Within DFT (PBE), vanadium pentoxide (#139) (on the lattice of Ta2O5) is found to have a mean distance to the nearest neighbour of 1.920 Å and a mean distance from the V site to its 5 nearest neighbours of 1.931 Å.
rubidium graphite (#70) (+2.4% uniaxial strain along [010]) was studied in r2SCAN meta-GGA, where its uniaxial stress, positive in tension equals 13.42 GPa.
LaYAl2O6 (#155) (+2.4% uniaxial strain along [11-20]) was studied in DFT (PBEsol), where its uniaxial stress, positive in tension equals 6.976 GPa.
MoReTe4 (P-6m2) was studied in DFT-LDA (remark: doubtful: it includes the strain energy of another functional's geometry), where its energy of formation equals -0.04 eV/atom.
Within DFT (PBE), SiSb (#225) is found to have an energy of formation of 0.29 eV/atom.
GeF2 (P212121) was studied in DFT-LDA (remark: doubtful: it includes the strain energy of another functional's geometry), where its energy of formation equals -2.22 eV/atom. As measured, it has a formation enthalpy of -157.3 kcal/mol, or -2.274 eV/atom (single crystal, 298 K, fluorine bomb calorimetry).
AgReO4 (I41/a) (+3.6% biaxial strain in the (100) plane) was studied in WC (remark: doubtful), where its hole mass (harmonic mean over directions) equals 2.236 m_e.
Within PET-MAD-S 1.6+D3(BJ) (machine-learned potential), gallium phosphide (#186) (on the lattice of GaAs) is found to have a bulk modulus of 49 GPa. In the lab, unstrained GaP (zincblende, F-43m) shows a bulk modulus of 88.7 GPa.
yttrium nickel borocarbide (#139) (-2% biaxial strain in the (001) plane) was studied in DFT (PBEsol), where its density of states within about 0.2 eV of the Fermi level equals 0.497 states/eV per atom.
HfMo5CN5 (#156) (-4.5% biaxial strain in the (11-20) plane, other dimensions held) was studied in DFT (PBE), where its density of states within about 0.4 eV of the Fermi level equals 0.367 states/eV per atom.
purple plague (AuAl2) (#225) (+1% uniaxial strain along [111], other dimensions held) was studied in optB88-vdW, where its lowest optical phonon at the zone centre (negative if imaginary) equals 206.3 cm⁻¹.
Mo4S4SeTe3 (#6) (+1% biaxial strain in the (001) plane, other dimensions held) was studied in PBE+D3(BJ), where its hole mass (harmonic mean over directions) equals 1.110 m_e, its energy relative to the unstrained cell equals 2.456 meV/atom and its mean in-plane stress, positive in tension equals 2.063 GPa.
Within DFT-LDA, LuAl3O6 (#146) is found to have a theoretical band gap of 5.02 eV.
Within DFT (PBE), Pb2ZrSnO6 (#25) (remark: without LO-TO splitting) is found to have a top optical phonon of 721 cm-1.
ZrTaNb2N4 (#187) (-3% uniaxial strain along [0001]) was studied in DFT (PBEsol), where its volume equals 10.5 Å³/atom.
Within r2SCAN meta-GGA, Mg2GeSnO6 (#9) (+1% biaxial strain in the (100) plane) is found to have a mean electron mass of 0.39 m_e.
SiCO4 (#65) (at 4 GPa) was studied in PBE+D3(BJ), where its volume equals 7.4 Å³/atom.
Within DFT (PBE), LiAg3Rh2O6 (C2/m) is found to have a shortest distance from Rh to its first shell of neighbours of 2.003 Å and a longest distance from Rh to its first shell of neighbours of 2.005 Å.
Within CHGNet 0.3.0 (machine-learned potential), TaRu2IrO8 (#44) (at 10 GPa) is found to have a volume of 10.8 Å³/atom.
Pb2HfNbO6 (#123) was studied in DFT (PBEsol), where its density of states within about 0.2 eV of the Fermi level equals 0.369 states/eV per atom.
cubic lanthanum aluminate (#221) (-3% uniaxial strain along [111]) was studied in HSE06@PBE, where its theoretical smallest direct gap equals 5.139 eV. Experiment gives unstrained LaAlO3 (R-3c) a band gap of 5.6 eV (single crystal, optical measurement).
Within DFT (PBEsol), magnesium silicon arsenide (#166) (+1% biaxial strain in the (0001) plane) is found to have a lattice constant a of 3.663 Å, a lattice constant c of 19.53 Å, a density of 4.440 g/cm³, a mean distance to the nearest neighbour of 2.608 Å, a shortest distance from Mg to its first shell of neighbours of 2.805 Å and a longest distance from Mg to its first shell of neighbours of 2.805 Å.
Within DFT (PBEsol), BST50 (#25) is found to have a lowest optical phonon at the zone centre (negative if imaginary) of -68.39 cm⁻¹, a mean electronic relative permittivity of 6.286 and a long-wavelength refractive index (mean over directions) of 2.507. Measurements on Ba0.5Sr0.5TiO3 (alloy, Pm-3m) find an electronic permittivity of 5.72 (298 K, square of refractive index, film deposited at 40% OMR, refractive index squared) and a refractive index of 1.97 (film, at 800 nm).
HfNb3WC5 (#160) (+0.5% biaxial strain in the (0001) plane) was studied in MACE-MPA-0 (machine-learned potential), where its energy relative to the unstrained cell equals 0.900 meV/atom and its mean in-plane stress, positive in tension equals 2.519 GPa.
Within RPBE, InBAsSb (#160) (at 1 GPa) is found to have a volume of 22.6 Å³/atom.
Mo2S3Se (#156) (+0.5% uniaxial strain along [11-20]) was studied in PBE+D3(BJ), where its energy relative to the unstrained cell equals 0.240 meV/atom and its uniaxial stress, positive in tension equals 1.014 GPa.
Al4Se3S (#156) (on the lattice of Ga4Se3S) was studied in r2SCAN+D4, where its theoretical smallest direct gap equals 2.438 eV.
HfTi3Si4 (#59) was studied in PET-OMAD-S (machine-learned potential), where its volume equals 15.1 Å³/atom.
A 2D sheet of Hf2ZrS6 (+1% biaxial strain in its plane) was studied in rev-vdW-DF2, where its theoretical band gap equals 1.29 eV.
Within PET-OMat-S (machine-learned potential), NbPtSi2 (#123) is found to have a shear modulus (Hill average) of 35.59 GPa, a Young's modulus (Hill average) of 100.2 GPa, a highest zone-centre vibration of the computed cell of 346.9 cm⁻¹, a Poisson's ratio (Hill average) of 0.408, a longitudinal speed of sound in a polycrystal of 4.871 km/s and a transverse speed of sound in a polycrystal of 1.922 km/s.
WMo5 (#123) was studied in DFT (PBEsol), where its volume equals 15.4 Å³/atom.
HgMg2Te3 (#156) was studied in PBE+D3(BJ), where its mean electron mass equals 0.08 m_e.